Calculations on Ga4B3As7 (R3m) (biaxial ε_∥ = +1%, (0001) plane) with PET-OMAD-S+D3(BJ) (machine-learned potential) yield a V/N of 18.4 Å³ per atom.

With rSCAN, we obtain for Nb2TaAl (P4/mmm) an enthalpy of formation of -0.20 eV atom⁻¹.

Calculations on Co3PdMn2 (Amm2) with PET-OMat-S (machine-learned potential) yield an enthalpy of formation of 0.08 eV atom⁻¹.

Calculations on PdPt2AgO6 (Cmmm) with r2SCAN meta-GGA yield an a of 7.229 Å, a b-axis lattice constant of 10.34 Å, a c-axis lattice parameter of 3.135 Å, a calculated density of 9.925 g/cm^3, a nearest-neighbor distance averaged over all atoms of 2.034 Å and a distance from silver to the closest atom in its first coordination shell of 2.301 Å.

Calculations on Co21Ga2B6 (Fm-3m) (at 2 GPa) with MACE-MPA-0 (machine-learned potential) yield a V/N of 9.8 Å³ per atom.

Calculations on FePd3 (I4/mmm) with MACE-MPA-0 (machine-learned potential) yield an enthalpy of formation of -0.10 eV atom⁻¹. As measured, FePd3 (Pm-3m) has a formation enthalpy of -63.99 kJ/mol (high-temperature direct synthesis calorimetry).

With PET-OMAD-S (machine-learned potential), we obtain for ordered GaAs0.75Sb0.25 (P-43m) a V/N of 24.1 Å³ per atom.

With r2SCAN meta-GGA, we obtain for Ti5N4 (I4/m) a V/N of 10.5 Å³ per atom.

Calculations on CoNiW2P4 (P-3m1) with r2SCAN meta-GGA yield a mean density of states in a window of roughly ±0.2 eV centred on E_F of 0.310 states/eV per atom.

With HSE06+D3, we obtain for ZrP2O6H2 (P-3m1) (biaxial ε_∥ = +0.8%, (0001) plane) a theoretical E_g^dir of 6.049 eV, a strain energy of 0.996 meV/atom and an average in-plane normal stress (+ tensile, − compressive) of 1.710 GPa.

Calculations on ScNiCr2O6 (R3) (-3.6% [11-20] uniaxial strain) with GGA-PBEsol yield a mean density of states in a window of roughly ±0.2 eV centred on E_F of 0.480 states/eV per atom, a degree of spin polarisation around E_F of 99.89 %, a maximum site-projected spin moment of 2.420 Bohr magnetons, a strain energy of 8.725 meV/atom and a σ (uniaxial, tension positive) of -7.680 GPa.

With rev-vdW-DF2+SOC, we obtain for GdInCl6 (C2/c) a magnetization M of 0.87 μB/atom.

Calculations on Ru3Al2B2 (Cmmm) with GGA-PBEsol yield a V/N of 11.0 Å³ per atom.

With r2SCAN meta-GGA, we obtain for Cr2B (I4/mcm) an enthalpy of formation of -0.19 eV atom⁻¹.

With HSE12s, we obtain for Ni5AgIn9 (P31m) a mean density of states in a window of roughly ±0.4 eV centred on E_F of 0.232 states/eV per atom.

Calculations on Ta2MnS2Se4 (P3m1) (spin-paired calculation) with OFR2 yield a theoretical E_gap of 0.00 eV.

With N12, we obtain for IrNi3Ag4 (R3m) a mean density of states in a window of roughly ±0.2 eV centred on E_F of 1.035 states/eV per atom, a degree of spin polarisation around E_F of -35.76 % and a maximum site-projected spin moment of 0.482 Bohr magnetons.

With r2SCAN meta-GGA, we obtain for PtPdSi2 (P21/m) (-2% biaxial strain in the (100) plane) a mean density of states in a window of roughly ±0.2 eV centred on E_F of 0.238 states/eV per atom, a strain energy of 11.54 meV/atom and an average in-plane normal stress (+ tensile, − compressive) of -5.977 GPa.

Calculations on TiNi3 (P63/mmc) with GGA-PBEsol yield an enthalpy of formation of -0.50 eV atom⁻¹. In experiments on TiNi3 (D024, P63/mmc), the formation enthalpy is -140 kJ/mol.

Calculations on NaCl-type GaTe with HSE06 hybrid DFT yield a mean density of states in a window of roughly ±0.2 eV centred on E_F of 0.365 states/eV per atom and a mean carrier speed at the Fermi energy of 12.28 10⁵ m/s.

With HSE06 hybrid DFT, we obtain for CuSn2 (Fm-3m) (on the lattice of IrSn2) (remark: doubtful) a mean density of states in a window of roughly ±0.2 eV centred on E_F of 0.423 states/eV per atom and a mean carrier speed at the Fermi energy of 12.14 10⁵ m/s.

Calculations on Li2MnSiSe4 (I-42m) (biaxial ε_∥ = +0.75%, (001) plane) with GGA-PBEsol yield a harmonic mean of the directional hole effective masses of 0.675 m_0, a maximum site-projected spin moment of 4.206 Bohr magnetons, a strain energy of 0.455 meV/atom and an average in-plane normal stress (+ tensile, − compressive) of 0.453 GPa.

Calculations on CdGa4O7 (C2/c) with GGA-PBEsol yield an electron effective mass of 0.25 m_0.

With r2SCAN meta-GGA, we obtain for MnPt3Ni12 (P4/mmm) (using the MnCo3Ni12 cell parameters) a magnetization M of 0.85 μB/atom.

With rVV10, we obtain for ordered Ti0.75Hf0.25S0.25Se1.75 (Cm) a theoretical E_gap of 0.00 eV.

With r2SCAN meta-GGA, we obtain for Ge3Si4C3 (R3m) (at a pressure of 4.5 GPa) a mean density of states in a window of roughly ±0.2 eV centred on E_F of 0.139 states/eV per atom.

Calculations on moissanite-6H (SiC) (strained +3.6% in shear between [11-20] and [1-100]) with r2SCAN meta-GGA yield a harmonic mean of the directional hole effective masses of 0.636 m_0, a strain energy of 8.668 meV/atom and a τ of 7.470 GPa. Experimentally, SiC (6H, P63mc) has a hole mass of 1 m_e (p-type, Hall measurements).

Calculations on Ba2SrFeO6 (I4/m) with GGA-PBEsol yield a theoretical E_gap of 0.00 eV.

With PET-OMat-S (machine-learned potential), we obtain for CoNi7B4 (Cmm2) a B_0 of 255 GPa.

Calculations on RhTi7 (Fm-3m) with r2SCAN meta-GGA yield a calculated density of 5.477 g/cm^3, a nearest-neighbor distance averaged over all atoms of 2.863 Å, an a of 8.098 Å and an average nearest-neighbor distance at the 12-coordinate Rh site of 2.863 Å.

With HSE06+D3, we obtain for C7H6P2 (P21) a calculated density of 1.366 g/cm^3, a nearest-neighbor distance averaged over all atoms of 1.209 Å, an a of 8.205 Å, a b-axis lattice constant of 5.959 Å, a c-axis lattice parameter of 8.450 Å and an interaxial angle β in the conventional cell of 116.5 deg.

With r2SCAN meta-GGA, we obtain for Y5NiSe4 (I4/m) (biaxial ε_∥ = +2.4%, (001) plane) an a of 9.295 Å, a c-axis lattice parameter of 5.748 Å, a calculated density of 5.478 g/cm^3, a nearest-neighbor distance averaged over all atoms of 2.783 Å, a distance from yttrium to the closest atom in its first coordination shell of 2.679 Å and a longest center-to-vertex distance in the Y coordination polyhedron of 3.128 Å.